Computed values

* HfTa3C2As2 [P3m1, trigonal]: DFT-r2SCAN density of states within about 0.2 eV of the Fermi level 0.243 states/eV per atom
* K2TeBr6 [P21/c, monoclinic]: sX-LDA theoretical widest gap near the Fermi level 2.778 eV, theoretical gap between filled and empty levels 2.778 eV [experimental value: optical gap = 2.17 eV (optical)]
* intermetallic Mo3Ru2Ni [P-6m2, hexagonal], neutral vacancy on the molybdenum sublattice (V_Mo) (next to 6 Mo, 3 Ni and 3 Ru), 54-atom cell, from the pure elements: SevenNet-0 (machine-learned potential) formation energy 1.55 eV
* intermetallic MgLaCu2Al (100) surface [I-4m2, tetragonal], 8.3 Å film: DFT-PBEsol (remark: doubtful) density of states within about 0.2 eV of the Fermi level 0.857 states/eV per atom
* intermetallic IrCoGa2 (110) surface [P4/mmm, tetragonal], 4.2 Å film: DFT-HSE06 (remark: doubtful: it includes the strain energy of another functional's geometry) surface energy 1.27 J/m²
* intermetallic FeRh2Pt [P4/mmm, tetragonal], neutral iron-on-platinum antisite defect (Fe_Pt), 32-atom cell, from the pure elements: r²SCAN+rVV10 formation energy 0.65 eV
* Co2HfSi2 (cobalt hafnium silicide) [I4/mmm, tetragonal], magnesium dopant on a cobalt site (Mg_Co), 1 in 10: MACE-MPA-0 (machine-learned potential) substitution energy 2.11 eV
* ordered InAs0.25Sb0.75 [P3m1, trigonal], neutral vacancy on the indium sublattice (V_In) (site 1 of 4), 32-atom cell: DFT-r2SCAN mean outward shift of the defect site's first shell of neighbours -0.176 Å, largest shift of a host atom 0.446 Å